formula  space group  system  functional  remark  result  lab value
fluorite-type LaH2  Fm-3m  -  r2SCAN+rVV10  -  lattice parameter a 5.647 Å  a = 5.663 Å (cubic, 0 K)
beta-PbO2  P42/mnm  -  GGA-PBE  -  lattice parameter a 5.089 Å; c 3.445 Å  a = 4.95, c = 3.38 Å (rutile)
filled skutterudite CeFe4P12  -  -  r2SCAN-L  -  cell volume per atom 14.0 Å³ per atom  -
BaAg2SnS4  I222  -  vdW-DF3-opt2  -  heat of formation -0.82 eV per atom  -
α-K2Hg3Sn2S8  -  -  r²SCAN  -  lattice parameter a 19.824 Å; b-axis lattice constant 10.035 Å; c 8.569 Å  a = 19.563, b = 9.853, c = 8.467 Å (293 K, diffraction, on the paper's own axes)
Tl3AsSe3  R3m  -  r2SCAN0  -  lattice parameter a 10.046 Å; c 7.248 Å  a = 9.8, c = 7.08 Å
La5Ge3  P63/mcm  -  BLYP  -  La spin moment 0.00 Bohr magnetons  -
NiSO4  Cmcm  -  revTPSS  in its own antiferromagnetic order  magnetic moment per atom 0.00 μ_B/atom  -
mixed-valence perovskite CsAuI3  -  structure relaxed with r2SCAN+rVV10  LC-ωPBE  -  calculated minimum vertical gap between the valence and conduction bands 4.29 eV  band gap = 1.31 eV (mixed-valence double perovskite, direct)
K2Mg(CO3)2  R-3m  -  revTPSS  -  bulk modulus B 52 GPa  bulk modulus = 57 GPa (single crystal, synchrotron single-crystal XRD in a diamond-anvil cell)
alpha-La2S3  -  -  optB86b-vdW  -  lattice parameter a 7.551 Å; b-axis lattice constant 4.140 Å; c 15.764 Å  a = 7.66, b = 4.22, c = 15.95 Å (diffraction, on the paper's own axes)
Heusler Ni2VSn  Fm-3m  -  vdW-DF-cx  in its own antiferromagnetic order  magnetic moment per atom 0.00 μ_B/atom  -
Na2In2GeS6  Cc  -  r2SCAN0  -  heat of formation -0.98 eV per atom  -
SrBi2Nb2O9  Cmc21  -  BLYP  -  heat of formation -2.39 eV per atom  -
BaCoF4  Cmc21  -  r2SCAN+rVV10  -  cohesive energy per atom 5.06 eV per atom  -
InNbO4  P2/c  -  r2SCAN+D3  -  lattice parameter a 4.849 Å; b-axis lattice constant 5.777 Å; c 5.141 Å; β angle 91.01 °  a = 4.836, b = 5.771, c = 5.144 Å (powder X-ray diffraction, on the paper's own axes)